DFT results

MgSnO₂ (Imma), uniaxially strained by -1.2% along [010] / LAK / electron effective mass 0.88 m_e
ScGe2SbTe5 (P3m1) / DFT-PBEsol / electron effective mass 0.25 m_e
PbZn₄SeTe₄ (R3m) / DFT-PBEsol / electron effective mass 0.63 m_e
hafnium germanate (HfGeO₄) (Pmmn) / DFT-PBE (remark: doubtful) / electron effective mass 0.36 m_e
ZrGe₂S₂O₄ (P1) / PBE+U / electron effective mass 1.00 m_e
CuC5N3H4S (P21), at 4 GPa / PBE+D3(BJ) (remark: doubtful) / electron effective mass 2.80 m_e
ScGa₂AlO₆ (Cm), (001) in-plane biaxial strain of +4.5% / DFT (LDA) / electron effective mass 0.34 m_e
Ga2B2N3As (Pmm2), at 4 GPa / GLLB-SC / electron effective mass 0.57 m_e
ordered In₀.₅Ga₀.₅S (P6₃mc) / DFT (LDA) / electron effective mass 0.14 m_e
hexagonal zinc monosulfide / SCAN / electron effective mass 0.20 m_e; vs experiment: electron mass = 0.28 m_e (experimental value quoted from Madelung's 1992 compilation)
Ti2SiGeN4O2 (P1), -0.5% biaxial strain in the (001) plane / DFT-PBE / electron effective mass 3.12 m_e
high quartz (silicon(IV) oxide) / PBE+D3 / electron effective mass 0.53 m_e; vs experiment: SiO2 (amorphous): electron mass = 0.5 m_e (film, tunnelling effective mass, thermally grown thin oxide, Fowler-Nordheim tunnelling)
Li₂SrNb₂O₇ (I4/mmm), (001) in-plane biaxial strain of +1.5% / DFT-PBEsol (remark: doubtful: the differences between the cells may be largely numerical noise or rounding) / electron effective mass 0.41 m_e
cubic potassium hexachlorotellurate(IV), P = 1 GPa / DFT (LDA) / electron effective mass 0.39 m_e
Li₂TaNbS₆ (R3) / DFT-PBE / electron effective mass 0.54 m_e
Hf₃Si₃N₈ (R3) / DFT-PBE / electron effective mass 0.91 m_e
Cd6Hg2MgZnTe10 (Pm), +1% biaxial strain in the (001) plane / DFT-PBE (remark: doubtful: the gap is so narrow that the bands may be inverted) / electron effective mass 0.03 m_e
BaSrHfTiO₆ (Pmm2) / TASK / electron effective mass 0.78 m_e
AlZr₂NbO₈ (I4̄), uniaxially strained by -3% along [001] / DFT-r2SCAN / electron effective mass 1.38 m_e
YScTa₂O₈ (P2), (001) in-plane biaxial strain of +1.6% / DFT-PBE (remark: doubtful) / electron effective mass 2.08 m_e
Ga₃Al₂P₂Sb₃ (Imm2) / DFT-r2SCAN (remark: doubtful) / electron effective mass 0.13 m_e
rhombohedral perovskite potassium metaniobate / WC / electron effective mass 0.90 m_e
Al₃P₂As (P3m1), sheared by +2.25% between the [112̄0] and [11̄00] axes / DFT-PBEsol (remark: doubtful) / electron effective mass 0.32 m_e
PbMg₃S₄ (R3m), P = 4 GPa / BLYP / electron effective mass 0.79 m_e